DFT results

Calculations on Li2AgAl in F-43m with r²SCAN yield a density of states within about 0.4 eV of the Fermi level of 0.320 states/eV per atom.

With PET-OMAD-S+D3(BJ) (machine-learned potential), we obtain for Sc4SbAs3Se8Te4 in R3m an energy of formation of -0.75 eV/atom.

Calculations on a nanosheet of Sn5GeS3Se3 with PBEsol (remark: doubtful) yield an ionization energy of 4.41 eV.

Calculations on a (100)-oriented surface of Sr2GaTaO6 in I4/m (thickness t = 11.1 Å) with PBEsol yield a surface energy of 1.31 J/m2.

With PBE, we obtain for YSn3 in Pm-3m a mean Fermi velocity of 7.397 10⁵ m/s.

Calculations on SrFe2As2 in I4/mmm with r²SCAN (remark: doubtful) yield a density of states within about 0.2 eV of the Fermi level of 0.587 states/eV per atom.

Calculations on a (111)-oriented surface of Pd (thickness t = 11.2 Å) with r²SCAN yield a density of states within about 0.2 eV of the Fermi level of 2.096 states/eV per atom.

With PBE, we obtain for VPd3Ni2Si2Ge in Pm a net moment of 0.16 μB/atom.

Calculations on a (001) thin film of HfO2 (with a thickness of about 8 Å) with HSE06 yield an electron affinity of 2.54 eV.

With PBEsol, we obtain for the (001) surface of BaCeO3 in Pnma (6.2 Å film) an ionization energy of 4.84 eV.

Calculations on B on the C site (next to 5 Ti and 1 Zr) in TiZrCN in P4mm (1 of 8 replaced) with PET-OMat-S (machine-learned potential) yield a substitution energy of 0.79 eV.

With SevenNet-0 (machine-learned potential), we obtain for In3Al2AsP4 in Cm a shear modulus (Hill average) of 29.14 GPa, a Young's modulus (Hill average) of 75.91 GPa, a highest zone-centre vibration of the computed cell of 392.9 cm⁻¹, an energy of mixing from In3Al2As5 and In3Al2P5 in the Imm2 structure of 4.435 meV/atom, a Poisson's ratio (Hill average) of 0.302 and a Vickers hardness (empirical estimate) of 4.400 GPa.

With EAM (force field), we obtain for the (100) surface of TiAl2 in Cmmm (7.9 Å film) a surface energy of 1.05 J/m2.

Calculations on a (110)-oriented surface of InSn in P4/mmm (thickness t = 7.0 Å) with r²SCAN yield a surface energy of 0.41 J/m2.

With r²SCAN, we obtain for MgSnZn6O8 in Cm a density of 5.470 g/cm³, a mean distance to the nearest neighbour of 1.980 Å, a lattice constant a of 22.35 Å, a lattice constant b of 3.285 Å, a lattice constant c of 5.660 Å and a β of the conventional cell of 104.3 °.

Calculations on a (10-10)-oriented surface of CsMgCl3 in P6_3/mmc (thickness t = 12.5 Å) with PBEsol yield a surface energy of 0.11 J/m2.

Calculations on Mg on the Li site (12-fold site) in Li4CaN2 in I4_1/amd (6.25% Mg doping) with PBEsol yield a lattice constant a of 3.777 Å, a lattice constant c of 25.38 Å, a mean distance from the doped site to its 2 nearest neighbours of 1.945 Å and a change in volume per atom of 2.346 %.

With r2SCAN+rVV10, we obtain for a nanosheet of Ta2Se5 in Pmmn (2-layer) a mean electron mass of 0.37 m_e.

Calculations on AlInO3 in R3c with PBE yield a mean electron mass of 0.30 m_e.

Calculations on Ge substituting for Sb in CaMg2Sb2 in P-3m1 (25% Ge) with LAK yield a calculated widest gap near the Fermi level of 1.009 eV and a calculated gap between filled and empty levels of 0.000 eV.

With PBE, we obtain for CoCu in P-6m2 a lowest optical phonon at the zone centre (negative if imaginary) of 114.3 cm⁻¹.

Calculations on a (100)-oriented surface of NbTiO4 in I-4m2 (thickness t = 7.8 Å) with r²SCAN yield a calculated band gap of 0.00 eV.

With PBE0@PBE, we obtain for a (100)-oriented surface of beta-GaAlO3 (thickness t = 5.9 Å) a calculated band gap of 5.46 eV. As measured, GaAlO3 (alloy, R-3c) has a band gap of 6.45 eV (film, XPS energy-loss onset).

With PBEsol, we obtain for a (001)-oriented surface of MnP-type PtSi (thickness t = 5.9 Å) a surface energy of 1.72 J/m2.

With PBE, we obtain for the (11-20) surface of WCr2P3 in P-6m2 (6.2 Å film) (remark: doubtful) a density of states within about 0.2 eV of the Fermi level of 1.010 states/eV per atom.

With PBE, we obtain for a (110)-oriented surface of Ti2PdZn in P4mm (thickness t = 6.8 Å) a surface energy of 1.67 J/m2.

Calculations on Al4SbPAs2 in Pm with r²SCAN yield an energy of formation of -0.51 eV/atom.

With PBEsol, we obtain for the (11-20) surface of α-MoB2 in P6/mmm (10.6 Å film) a work function of 5.31 eV.

Calculations on a neutral vacant Ga site in InGaSe2 in P-3m1 (32-atom supercell, referenced to the pure elements) with SevenNet-l3i5+D3(BJ) (machine-learned potential) yield a defect formation energy of 1.48 eV.

Calculations on a nanosheet of HfZr2Se6 in C2/m (1 layer thick) with LDA yield a calculated band gap of 0.23 eV.

With LDA, we obtain for ZnCdGeSiO6 in R3 (remark: doubtful) a hole mass (harmonic mean over directions) of 2.153 m_e.

With PBEsol, we obtain for a (110)-oriented surface of ZnTe (thickness t = 6.6 Å) an electron affinity of 3.67 eV. In the lab, ZnTe (zincblende, F-43m) shows an electron affinity of 3.53 eV.